Simulation summary

Crystal & Space group & System & Method & Remark & Result & expt. \\
\hline
MoN$_2$F$_4$ & P-1 & uniaxial [100] strain of +0.8% & LDA+SOC & - & largest spin moment on one atom 1.665 μB; largest orbital moment on one atom, in size 0.180 μB & - \\
magnesium gallium silicide (Mg$_2$GaSi) & Amm2 & uniaxial [100] strain of -1.5% & r2SCAN & - & density of states within about 0.2 eV of the Fermi level 0.165 states/eV per atom; mean Fermi velocity 9.944 10⁵ m/s; energy relative to the unstrained cell 1.722 meV/atom; uniaxial stress, positive in tension -1.977 GPa & - \\
gamma′-Ni$_4$N & - & biaxially strained by +2.4% in the (001) plane, cell otherwise fixed & MS-B86bl & doubtful: the cells may be in different spin or electronic states, so their differences needn't come from the stated change & net moment 0.35 μB/atom & - \\
titanium zinc germanide (Ti$_2$ZnGe$_3$) & Amm2 & -1% equibiaxial strain in (100) & PBEsol & without LO-TO splitting & top optical phonon 315 cm-1 & - \\
Ti2MoAl & P4/mmm & - & r²SCAN+SOC & - & volume 16.0 Å³/atom & - \\
actinium gallium fluoride (AcGaF$_6$) & R-3m & - & PBEsol & - & elastic constant C33 224.0 GPa; elastic constant C44 32.28 GPa; Poisson's ratio (Hill average) 0.331; longitudinal speed of sound in a polycrystal 4.928 km/s; transverse speed of sound in a polycrystal 2.478 km/s; elastic Debye temperature 355.0 K & - \\
YSbV$_2$O$_8$ & I-4m2 & - & PBEsol & - & mean electron mass 1.44 m_e & - \\
CaZrSn2O7 & C2 & - & HSE06 & doubtful: it includes the strain energy of another functional's geometry & energy of formation -2.37 eV/atom & - \\
HfW2TiO8 & Imm2 & - & LDA & doubtful: it includes the strain energy of another functional's geometry & energy of formation -2.90 eV/atom & - \\
GaAuBi$_2$ intermetallic & R3m & under an applied pressure of 1.5 GPa & r²SCAN-L & - & density of states within about 0.2 eV of the Fermi level 0.516 states/eV per atom; mean Fermi velocity 5.849 10⁵ m/s & - \\
Zr$_2$Ti$_2$PdPt$_3$Si$_4$ & Fmm2 & - & r2SCAN & - & volume 17.9 Å³/atom & - \\
CuPt-ordered GaP$_{0.5}$As$_{0.5}$ & R3m & -0.5% equibiaxial strain in (0001) & PBEsol on HSE06 bands + spin-orbit coupling & doubtful & electron mobility at 300 K (normal to the strained plane) 561.2 cm²/(V s); hole mobility at 300 K (normal to the strained plane) 174.1 cm²/(V s) & GaP0.5As0.5 (alloy, F-43m): electron mobility 250 cm²/(V s) (single crystal, film, 1.5e+17 carriers per cm³, 300 K, epitaxial, n-type, Se, Te or Sn doped) \\
ZrNi$_2$Hg$_3$ intermetallic & P6/mmm & - & LDA & - & density of states within about 0.2 eV of the Fermi level 0.719 states/eV per atom & - \\
CaRhSn$_3$ intermetallic & I4mm & - & rSCAN & - & density of states within about 0.2 eV of the Fermi level 0.378 states/eV per atom & - \\
Zn2SSe & P-4m2 & at 1.5 GPa & Stillinger-Weber (force field) & - & volume 21.0 Å³/atom & - \\
double perovskite LiLa$_2$NbO$_6$ & - & -1% equibiaxial strain in (001) & PBEsol & - & volume 12.5 Å³/atom & - \\
Sn$_4$Ge$_2$SeTe$_5$ & P3m1 & - & PET-OMat-S (machine-learned potential) & - & energy of formation -0.24 eV/atom & - \\
AuSnBi intermetallic & F-43m & - & SCAN & doubtful & density of states within about 0.2 eV of the Fermi level 0.355 states/eV per atom & - \\
strontium calcium bismuth sulfide (Sr$_2$Ca$_2$Bi$_2$S) & I4/mmm & uniaxial [001] strain of -1.5% & AM05 & - & energy relative to the unstrained cell 1.951 meV/atom; uniaxial stress, positive in tension -1.248 GPa & - \\
wurtzite AlN & P6$_3$mc & -0.75% equibiaxial strain in (11-20) & PET-OMAD-S (machine-learned potential) & - & volume 10.4 Å³/atom & unstrained AlN (P63mc): volume 10.43 Å³/atom (diffraction) \\
SrNi$_2$SiGe & Fmm2 & - & PBEsol+DMFT & - & largest lasting moment of a d shell in the paramagnet 0.063 μB; largest instantaneous moment of a d shell 0.975 μB; mass enhancement of the quasiparticles 1.177 & - \\
CO2 & Pa-3 & - & LDA & - & lowest optical phonon at the zone centre (negative if imaginary) 80.43 cm⁻¹ & - \\
wurtzite-kesterite Cu$_2$ZnSiS$_4$ & - & biaxially strained by +2.4% in the (100) plane, cell otherwise fixed & r2SCAN & - & lowest optical phonon at the zone centre (negative if imaginary) 69.41 cm⁻¹; mean electronic relative permittivity 6.682; long-wavelength refractive index (mean over directions) 2.585 & - \\
Ca$_2$Ni$_3$Au intermetallic & R-3m & - & PET-OMat-S (machine-learned potential) & - & shear modulus (Hill average) 40.90 GPa; Young's modulus (Hill average) 107.1 GPa; elastic constant C11 146.8 GPa; elastic constant C12 62.33 GPa; elastic constant C13 66.79 GPa; elastic constant C33 157.7 GPa & - \\